DFT results

Calculations on TiNbCN [P4/mmm] with MACE-MPA-0 (machine-learned potential) yield a formation energy of -1.12 eV per atom.
Calculations on BaSi [Cmcm, orthorhombic] with RPBE yield a formation energy of -0.52 eV per atom. In experiments on it, the formation enthalpy is -100 kJ/mol (give or take 0.03, by Knudsen effusion).
With PBE, we obtain for InGaSb2 [P4/mmm, tetragonal] a formation energy of 0.05 eV per atom.
Calculations on In4As3Sb [I-42m] with MS2 (remark: doubtful: it includes the strain energy of another functional's geometry) yield a formation energy of -0.18 eV per atom.
Calculations on NaNCO [R3m] with MACE-MPA-0 (machine-learned potential) yield a formation energy of -1.08 eV per atom. Measurements on it find a formation enthalpy of -405 kJ/mol (298.15 K, critically evaluated thermochemical data).
With PBE, we obtain for ZrWC [P3m1] a formation energy of -0.38 eV per atom.
Calculations on Hf3TaB8 [P6/mmm] with PBEsol yield a formation energy of -1.01 eV per atom.
With PET-OMAD-S (machine-learned potential), we obtain for TaNbB2 [P4/mmm] a formation energy of -0.61 eV per atom.
Calculations on Ga3PSb2 [Imm2, orthorhombic] with LDA yield a formation energy of -0.19 eV per atom.
With LAK, we obtain for YScGaN3 [P3m1, trigonal] a formation energy of -1.29 eV per atom.
With PBE, we obtain for AlNbO4 [C2/c, monoclinic] (remark: doubtful: it includes the strain energy of another functional's geometry) a formation energy of -2.71 eV per atom.
With PBEsol, we obtain for WSiC2 [P-4m2, tetragonal] a formation energy of 0.30 eV per atom.
Calculations on In3NP2 [Imm2] with PET-OMat-S (machine-learned potential) yield a formation energy of -0.07 eV per atom.
Calculations on GeSnC2 [P-4m2, tetragonal] with PET-MAD-S 1.6+D3(BJ) (machine-learned potential) yield a formation energy of 0.58 eV per atom.
With LDA, we obtain for TaMoC2 [P-6m2] a formation energy of -0.26 eV per atom.
With r2SCAN, we obtain for WVN2 [P-6m2] a formation energy of -0.84 eV per atom.